BiKSe2 (Fd-3m), (210) facet
functional: r2SCAN+rVV10
E_surf: 0.4 J m⁻²

CuGa3O5 (C2/m)
functional: r2SCAN+U+rVV10
ρ: 6.10 g cm⁻³
energy relative to competing phases: 14 meV/atom

As2O5Zr (C2/c)
functional: r2SCAN
net spin moment: 0.0 μ_B/atom

SrSc2Te4 (Pnma)
functional: r2SCAN+rVV10
theoretical electronic band gap: 0.7 eV

PdSbAs (P213)
functional: r2SCAN+rVV10
net spin moment: 0.0 μ_B/atom

N2PoZr2 (P42/nmc)
functional: HSE06
theoretical lowest direct bandgap: 1.07 eV
theoretical band gap including spin-orbit coupling: 0.42 eV

TaGe2 (P6222)
functional: HSE06
atomic volume: 16 A^3/atom
expt.: volume 15.79 Å³/atom (diffraction)

FeIr3Mn2Ni6 (P-3m1)
functional: r2SCAN
modulus of rigidity: 123 GPa
Young's modulus: 311 GPa